First-principles data

monoclinic NaCdClBr₂ in P2₁/m was studied in WC, where its cell volume per atom equals 28.3 Å³/atom. Within DFT (LDA), InAlPAs in R3m is found to have a cell volume per atom of 23.4 Å³/atom. triclinic Si₂Sb₂TeSe₅ in P1 was studied in HSE06+D3(BJ), where its cell volume per atom equals 25.7 Å³/atom. tetragonal CsPb₂F₅ in I4/mmm (-0.8% axial strain in the [100] direction) was studied in DFT (PBEsol), where its cell volume per atom equals 19.3 Å³/atom. Within DFT (PBEsol), tetragonal GdIr₂Si₂ in I4/mmm ((001)-plane biaxial strain: -2%) is found to have a cell volume per atom of 15.9 Å³/atom. monoclinic K₂Li₃I₅ in C2/m was studied in MACE-MPA-0 (machine-learned potential), where its cell volume per atom equals 36.1 Å³/atom. tetragonal MoFe₂GaN in P4/mmm was studied in DFT (r2SCAN), where its cell volume per atom equals 11.9 Å³/atom. face-centered cubic Au was studied in WC, where its cell volume per atom equals 17.1 Å³/atom. In the lab, Au (Fm-3m) shows a volume of 16.96 Å³/atom (diffraction). Within r2SCAN+rVV10, tetragonal Cu₄Si in I4/m is found to have a cell volume per atom of 11.4 Å³/atom. monoclinic BaSiSe₃ in C2/m was studied in r2SCAN-L, where its cell volume per atom equals 28.9 Å³/atom. Within M06-SX, K2FeGeTe4 in I-42m (-0.5% uniaxial strain along [001]) is found to have a cell volume per atom of 32.7 Å³/atom. Within DFT (PBEsol), orthorhombic Mg₂In in Immm is found to have a cell volume per atom of 22.4 Å³/atom. tetragonal Ba₂La₂InGa₃Al₄ in I4mm was studied in DFT (PBEsol), where its cell volume per atom equals 26.1 Å³/atom. C15 TiCo₂ ((110)-plane biaxial strain: +3%) was studied in DFT (LDA), where its cell volume per atom equals 11.8 Å³/atom. Experiment gives unstrained TiCo2 (Fd-3m) a volume of 12.55 Å³/atom (diffraction). Within DFT (LDA), GaBr2I in P-1 (at 2 GPa) is found to have a cell volume per atom of 28.5 Å³/atom. tetragonal SrMgZnGa₂ in I-4m2 ((110)-plane biaxial strain: +1.5%) was studied in vdW-DF-cx, where its cell volume per atom equals 22.3 Å³/atom.